| formula | symmetry | case | theory | V/N [Å³ per atom] | lab value |
|---|---|---|---|---|---|
| Fe4Ni2ZnGa | P-4m2 | - | DFT (PBEsol) | 11 | - |
| WC-type niobium nitride | - | - | PET-MAD-S 1.6 (machine-learned potential) | 11 | volume 10.44 Å³/atom (diffraction) |
| La3CuZrS7 | P6_3 | -1.2% isotropic strain within the (10-10) plane | PET-MAD-S 1.6 (machine-learned potential) | 24 | - |
| Zr2SnP | P6_3/mmc | - | r2SCAN meta-GGA | 21 | - |
| Ni2Au3CuSn6 | P-31c | external pressure of 12 GPa | DFT (PBEsol) | 18 | - |
| GdOH | R-3m | +1.5% biaxial strain in the (0001) plane | MACE-MPA-0 (machine-learned potential) | 14 | - |
| PbTaO3 | Pm-3m | - | DFT (PBEsol) | 13 | - |
| α-CV2 | - | ε_[100] = -2%, uniaxial | PET-OMAD-S (machine-learned potential) | 11 | unstrained CV2 (Pbcn): volume 10.99 Å³/atom (diffraction) |
| Na2VS2F | C2/m | external pressure of 8 GPa | DFT (PBEsol) | 14 | - |
| Pb3Au2Hg2Sb4 | P-3m1 | - | r2SCAN meta-GGA | 28 | - |
| ordered LiSn1.5Ge0.5Te3 | C2/m | - | PET-OMAD-S (machine-learned potential) | 27 | - |
| V5Ge3 | P6_3/mcm | ε_[1-100] = -1%, uniaxial | DFT (PBEsol) | 14 | unstrained V5Ge3 (P63/mcm): volume 14.23 Å³/atom (diffraction) |
| ZrVSi2O7 | C2 | ISPIN = 1 | DFT (PBEsol) | 11 | - |
| V4HfSiN2 | P-6m2 | - | DFT (PBEsol) | 12 | - |
| Hg3Cd2Te5 | R-3m | - | r2SCAN meta-GGA | 28 | - |
| C3H20N4S10 | Fmm2 | at 1.5 GPa | r2SCAN+rVV10 | 12 | - |
| Ni5PdAl2 | I4/mmm | - | PET-OMat-S (machine-learned potential) | 12 | - |
| BaC2 (barium carbide) | C2/m | - | DFT (PBEsol) | 23 | - |
| FeRhPtAu5 | Pmm2 | - | HSE06 hybrid DFT | 16 | - |
| HfOs4Zn2Ge | P4/mmm | - | HSE06 hybrid DFT | 14 | - |
| BaLaTi2O6 | P4/mmm | - | SevenNet-l3i5 (machine-learned potential) | 13 | - |
| Sc3HfAg4 | I4/mmm | I4/mmm order with 50% unlike pairs | DFT (PBEsol) | 19 | - |
| Ca8Te3SeH8 | C2/m | - | SevenNet-0 (machine-learned potential) | 19 | - |
| Y3Zn2Ga | P-3m1 | +2.4% isotropic strain within the (0001) plane | HSE06 hybrid DFT | 24 | - |